| compound | space group | system | functional | remark | result | experimental value |
|---|---|---|---|---|---|---|
| orthorhombic Ba4TiCoO8 | Cmmm | - | PET-OMat-S (machine-learned potential) | - | ΘD (elastic) 384.4 K | - |
| trigonal MgCd2Se2Te | P3m1 | - | PBEsol | - | formation energy from the elements -0.7 eV atom⁻¹ | - |
| Hf2Ga5 | P4/mbm | - | PBEsol | - | wavenumber of the lowest-lying optical phonon at the Brillouin zone centre (negative if imaginary) 53.88 1/cm | - |
| rhombohedral Fe3CoNi4 | R3m | - | PBEsol | - | formation energy from the elements 0.0 eV atom⁻¹ | - |
| BaCaPb | P4/nmm | (100) surface, 10.5 Å film | PBEsol | - | conduction band minimum below the vacuum level 2.5 eV | - |
| PbTi3O7 | P21/m | Sc substituting for Ti (site 3 of 3), 1 in 12 | HSE06 | - | calculated max. energy gap near EF 2.990 eV; calculated HOMO-LUMO gap 0.000 eV | - |
| tetragonal Ti2VMo5 | I4/mmm | Ta_{V}, sublattice concentration 1/4 | vdW-DF3-opt2 | - | near-Fermi-level density of states (DOS, window half-width ≈ 0.4 eV) 1.026 states/eV per atom | - |
| La2Ti13Se12 | P1 | middle pair | r2SCAN | - | near-Fermi-level density of states (DOS, window half-width ≈ 0.4 eV) 0.719 states/eV per atom; binding energy Eb of the defect pair (negative for attraction) -1.398 eV | - |
| Zr3Ti3NiSb2 | P31m | Ag substituting for Ti, 1 in 9 | PBEsol | - | near-Fermi-level density of states (DOS, window half-width ≈ 0.4 eV) 0.917 states/eV per atom | - |
| CrAg8 | I4/mmm | neutral Ag vacancy (next to 11 Ag and 1 Cr), 27-atom cell, Cr-rich | PBEsol | - | E_f 1.2 eV | - |
| Li2PdBr6 | P-31m | neutral H interstitial, 27-atom cell | rVV10 | - | calculated HOMO-LUMO gap 0.000 eV | - |
| triclinic MgAuSe2O6 | P-1 | V_{O}^{0} (2-fold site), calculated in a cell of 30 atoms | PBEsol | doubtful: it relaxed to a cell whose proportions differ from the given one's by over 8% | near-Fermi-level density of states (DOS, window half-width ≈ 0.4 eV) 0.174 states/eV per atom | - |
| KRh2P2 | I4/mmm | - | r2SCAN+D3(BJ)-ATM | - | mean atomic volume 20 Å3/atom | volume 19.59 Å³/atom (diffraction) |
| monoclinic YAl2In3Te6 | C2/m | - | LAK | - | near-Fermi-level density of states (DOS, window half-width ≈ 0.4 eV) 0.186 states/eV per atom | - |
| NbCoTe2 | Cmce | - | rVV10 | - | near-Fermi-level density of states (DOS, window half-width ≈ 0.4 eV) 0.929 states/eV per atom | - |
| MgCdZn4O6 | C2/m | - | MACE-MPA-0 (machine-learned potential) | - | formation energy from the elements -1.6 eV atom⁻¹ | - |